{"formula": "hexagonal MgAu2Ga", "sg": "No. 194", "case": "+1.5% biaxial strain in the (11-20) plane", "experiment": "unstrained MgAu2Ga (P63/mmc): volume 17.91 Å³/atom (297 K, diffraction)", "xc": "PET-OMat-S (machine-learned potential)", "volume [Å³ per atom]": 19}
{"formula": "TiCoIrAl", "sg": "P4222", "xc": "MACE-MPA-0 (machine-learned potential)", "volume [Å³ per atom]": 14}